compound, symmetry, system, theory, remark, volume [A^3/atom], measured
Ta2NbWMo2, Cmm2, -1% biaxial strain in the (100) plane, DFT (r2SCAN), -, 16.5, -
rhombohedral HfWCN, "R3m, no. 160", -, DFT (PBEsol), -, 10.9, -
cubic Ti-Ni-Sn compound TiNi2Sn, "Fm-3m, no. 225", -, rev-vdW-DF2, -, 14.1, volume = 14.11 Å³/atom (diffraction)
trigonal tellurium, "P3_121, no. 152", at p = 1.5 GPa, PBE+rVV10L, -, 31.9, Te (P3121) at ambient pressure: volume = 34.00 Å³/atom (diffraction)
α-titanium monoxide, "C2/m, no. 12", under biaxial strain of +1% in the (001) plane, GFN1-xTB (tight binding), doubtful: it relaxed to a cell whose proportions differ from the given one's by over 8%, 10.9, unstrained TiO (C2/m): volume = 10.80 Å³/atom (diffraction)
tetragonal Al-Cu compound AlCu, "P4/mmm, no. 123", under biaxial strain of -2% in the (110) plane, PET-OMAD-S (machine-learned potential), doubtful: it relaxed to a cell whose proportions differ from the given one's by over 8%, 12.7, unstrained AlCu (C2/m): volume = 14.03 Å³/atom (diffraction)
rock-salt nickel oxide, -, under biaxial strain of -1.6% in the (110) plane, DFT (PBE), not the ground state, 9.2, unstrained NiO (Fm-3m): volume = 9.08 Å³/atom (diffraction)
CoNi3Si8, P4/mmm, -1% biaxial strain in the (001) plane, PET-OMAD-S (machine-learned potential), -, 12.7, -